Task: estimate the r2SCAN+rVV10 result for chalcopyrite zinc silicon phosphide.
Answer: volume 18.8 Å³/atom

Q: What does r2SCAN give for RhTeBr in Pnma?
A: The formation energy is -0.42 eV/atom.

Task: estimate the r2SCAN+rVV10 result for Li2NbOCl4 in C2/m.
Answer: lowest optical vibration 35 cm⁻¹ and highest vibration at Γ, with the longitudinal shift 799 cm⁻¹

Task: estimate the r2SCAN+rVV10 result for AgCrS2 in R3m.
Answer: largest atomic moment 2.74 μB, magnetisation 0.00 T and lead of parallel spins over the best other order -4 meV per magnetic atom
Experimentally, it has an ordered moment of 2.66 μB (for Cr, 1.5 K, neutron powder diffraction).

Q: What does r2SCAN+rVV10 give for AgAuBr4 in P-42c?
A: The formation energy is -0.18 eV/atom.

Q: What does r2SCAN give for Ge9N8Se2S4 in Pma2?
A: The calculated Kane energy of the transition across the least direct gap is 0.59 eV.

Task: estimate the r2SCAN, of the electrons alone, at long wavelengths result for CsIF in I4/mmm.
Answer: refractive index 1.725 and birefringence 0.373

Task: estimate the r2SCAN, of the electrons alone, at long wavelengths result for TaO2(ClO2) in P321.
Answer: birefringence 0.040 and refractive index 1.911